Calculations on Al2 C1 [P-3m1] with GGA-PBEsol yield a mean atomic volume of 12.2 Å³/atom.

With HSE, we obtain for Sb2 Se4 V1 [C2/m] a computed widest band gap in the vicinity of the Fermi level of 1.210 eV, a computed E_LUMO − E_HOMO of 1.210 eV and a highest spin magnetic moment among all atomic sites of 2.636 Bohr magnetons.

Calculations on a (110) slab of full-Heusler MnCo₂Al (6.0 Å film) with HSE yield an average DOS within approximately ±0.2 eV of the Fermi level of 0.234 states/eV per atom, a spin polarization around the Fermi energy of 30.97 % and a highest spin magnetic moment among all atomic sites of 3.841 Bohr magnetons.

Calculations on a (11-20) film of Co1 In2 Ni1 Sb2 (about 9 Å thick ({110} on the underlying cubic axes), with Cu for the outermost Co) with optPBE-vdW yield an average DOS within approximately ±0.2 eV of the Fermi level of 0.364 states/eV per atom.

With SevenNet-0 (machine-learned potential), we obtain for Co3 Ta1 [I4/mmm] a mean atomic volume of 12.1 Å³/atom. Measurements on Co3 Ta1 (Pm-3m) find a volume of 12.36 Å³/atom (diffraction).

With HSE06+D3, we obtain for Cl3 Li1 Zn1 [C2/m] a computed minimum direct band gap of 5.939 eV.

Calculations on a (101) slab of Ag4 Ca5 Pd1 [P4/mmm] (3.5 Å film) with GGA-PBEsol yield an average DOS within approximately ±0.2 eV of the Fermi level of 0.751 states/eV per atom.

Calculations on a Sc dopant on a Ti site (Sc_Ti) (site 3 of 3) in Al2 C2 Cr1 Ti3 [P3m1] (1 in 12) with GGA-PBEsol yield an average DOS within approximately ±0.4 eV of the Fermi level of 0.495 states/eV per atom.

Calculations on a neutral Hf vacancy in HfTaS2Te2 [P3m1] (24-atom cell, from the pure elements) with DFT-LDA (remark: doubtful: it includes the strain energy of another functional's geometry) yield a defect formation enthalpy ΔH_f of 4.41 eV.

Calculations on a (010) slab of Ir1 La2 Mg4 Rh1 [Amm2] (6.2 Å film) with HSE yield a WF of 3.27 eV.

With HSEsol, we obtain for a (110) slab of ordered PbSn₂S₁.₅Se₁.₅ [P2/m] (7.2 Å film) a CBM depth below vacuum of 4.34 eV.

Calculations on a (110) film of Ag1 Cu1 La1 Y1 (about 8 Å thick, with Cd for the outermost Ag) with GGA-PBEsol yield a WF of 3.35 eV.

Calculations on a neutral Te vacancy (site 3 of 5) in TiPt4Se5Te5 [P3m1] (45-atom cell) with r2SCAN+D3(BJ) yield an average DOS within approximately ±0.4 eV of the Fermi level of 0.354 states/eV per atom, a spin polarization around the Fermi energy of 9.78 % and a highest spin magnetic moment among all atomic sites of 0.136 Bohr magnetons.

With GGA-PBEsol, we obtain for potassium hexafluorogermanate [Fm-3m] a mean atomic volume of 15.4 Å³/atom. In experiments on K2GeF6 (P-3m1), the volume is 14.13 Å³/atom (diffraction).

With DFT-LDA, we obtain for Pu1 Ru2 Si2 [I4/mmm] an average DOS within approximately ±0.4 eV of the Fermi level of 1.780 states/eV per atom, a spin polarization around the Fermi energy of 69.37 % and a highest spin magnetic moment among all atomic sites of 4.796 Bohr magnetons.

With MACE-MPA-0 (machine-learned potential), we obtain for a neutral In vacancy in Y3Cu2In3 [P31m] (24-atom cell, from the pure elements) a defect formation enthalpy ΔH_f of 1.71 eV.